ZrTi3Si3Ge (space group Pm); PET-OMat-S (machine-learned potential); bulk modulus K 138 GPa
Zr2HfS6 (space group I4/mmm), under 6 GPa pressure; vdW-DF-cx; density of electronic states g(E) within roughly 0.2 eV on either side of the Fermi level 0.190 states/eV per atom
NaLiSb2F12 (space group R-3m), +1.6% biaxial strain in the (10-10) plane; RPBE (remark: doubtful); reciprocal of the direction-averaged inverse hole effective mass 5.138 m_0
CSi3 (space group P3m1), biaxial ε∥ = +0.5%, (0001) plane; Tersoff (force field); strain energy Es 0.380 meV/atom; mean biaxial stress (tension positive) 0.849 GPa
Ni4GeSi3 (space group P21), biaxial ε∥ = -1.5%, (001) plane; SCAN; theoretical energy gap 0.00 eV
AgGaSeTe (space group P4mm); DFT (LDA); density of electronic states g(E) within roughly 0.2 eV on either side of the Fermi level 0.551 states/eV per atom; avg. Fermi velocity vF 5.605 10⁵ m/s
CuAlI3Br (space group Cm); PBE+D3(BJ); density 5.191 g cm⁻³; average nearest-neighbor distance ⟨dNN⟩ 2.654 Å; lattice parameter a 13.15 Å; length of lattice vector b 3.893 Å; cell length c 7.002 Å; β (conventional cell) 100.3 degrees
bcc Ni; DFT-PBEsol; lattice parameter a 2.755 Å; density 9.321 g cm⁻³; average nearest-neighbor distance ⟨dNN⟩ 2.386 Å; minimum Ni–neighbor distance d_min 2.386 Å [experiment: Ni (Im-3m): a = 2.82 Å (film, 3.5 nm, grazing-angle XRD); Ni (cubic, Fm-3m): density 8.9 g/cm³ (293 K)]
CdI2-type MgCl2; PBE+D3(BJ); lowest zone-center optical phonon frequency (negative if imaginary) 158.4 1/cm; mean high-frequency relative permittivity 2.899; orientationally averaged refractive index in the long-wavelength limit 1.703; Δn (ne − no) -0.082 [experiment: MgCl2 (R-3m): refractive index 1.59 (298 K)]
FeYAsS (space group P4/nmm), at the lattice parameters of FeBiAsS; DFT-PBE; average nearest-neighbor distance ⟨dNN⟩ 2.558 Å; average Y-site bond length (4 nearest neighbors) 2.694 Å
Pt3PdSi4 (space group Pm); RPBE+SOC; density of electronic states g(E) within roughly 0.2 eV on either side of the Fermi level 0.238 states/eV per atom
Ga2BAs3 (space group P3m1), biaxial ε∥ = +1%, (0001) plane; MACE-MPA-0 (machine-learned potential); volume per atom 20.8 Å^3/atom
Al2AsN (space group P4/mmm), -1.5% [100] uniaxial strain; DFT (LDA); lowest zone-center optical phonon frequency (negative if imaginary) -328.8 1/cm
BaCaHf2O6 (space group P4/mmm); DFT-PBE (remark: doubtful); reciprocal of the direction-averaged inverse hole effective mass 1.196 m_0
ThCr2Si2-type LaCo2P2 (space group I4/mmm); DFT-PBE (remark: doubtful); cell length c 11.18 Å [experiment: a = 3.814, c = 11.041 Å (tetragonal layered ThCr2Si2-type, powder, diffraction)]
Fe2GaP (space group P21); DFT-PBEsol; density of electronic states g(E) within roughly 0.2 eV on either side of the Fermi level 0.828 states/eV per atom; spin polarisation near the Fermi level -64.65 %; maximum spin magnetic moment on a single atom 1.066 Bohr magnetons
GaAl2AsSb2 (space group P3m1); DFT-PBE; formation energy from the elements -0.23 eV atom⁻¹
GeHfO4 (space group P21/c); DFT-PBE; bulk modulus K 204 GPa [experiment: GeHfO4 (I41/a): bulk modulus 242 GPa (high-pressure angle-dispersive powder X-ray diffraction)]
MgCu2SnTe4 (space group I-4); DFT-PBEsol; volume per atom 29.2 Å^3/atom
In4PAsSb2 (space group Cm); revTPSS (remark: doubtful: it includes the strain energy of another functional's geometry); formation energy from the elements -0.06 eV atom⁻¹
TiSiO4 (space group Cmmm), -0.75% [100] uniaxial strain; DFT-PBEsol; theoretical smallest valence-to-conduction band gap at the same k-point 0.885 eV
In4Se3S (space group P3m1); PBE+D3(BJ); elastic modulus C13 13.29 GPa; elastic modulus C33 39.76 GPa; elastic modulus C44 9.35 GPa
In2ScAlN4 (space group P3m1); PET-MAD-S 1.6 (machine-learned potential); formation energy from the elements -0.87 eV atom⁻¹
GeIn2Sb2Te7 (space group P3m1); rev-vdW-DF2; formation energy from the elements -0.17 eV atom⁻¹
18H-SiC (space group P3m1); Tersoff (force field); volume per atom 9.8 Å^3/atom [experiment: SiC (R3m): volume 10.36 Å³/atom (diffraction)]
Ta2W2MoS10, two-dimensional (2D) nanosheet; optB88-vdW (remark: doubtful: it includes the strain energy of another functional's geometry); formation energy from the elements -1.06 eV atom⁻¹
SrFe2O3 (space group Cmmm); CHGNet 0.3.0 (machine-learned potential) (remark: doubtful: it relaxed to a cell whose proportions differ from the given one's by over 8%); lowest zone-center optical phonon frequency (negative if imaginary) -68.77 1/cm
AgScPBr (space group R3m); DFT-PBE; elastic modulus C44 -2.70 GPa
Ba3HfZrSnO9 (space group Amm2); DFT-PBE; theoretical smallest valence-to-conduction band gap at the same k-point 3.737 eV
defect chalcopyrite ZnGa2Se4 (space group I-4), +2.25% shear strain between [110] and [001]; DFT-PBE; CBM effective mass 0.14 m_0
β-Mg3As2; DFT-PBEsol; theoretical energy gap 0.90 eV [experiment: Mg3As2 (cubic, Ia-3): band gap 2.6 eV]
TaNb3As2Bi2 (space group Pmm2); DFT-r2SCAN; volume per atom 20.3 Å^3/atom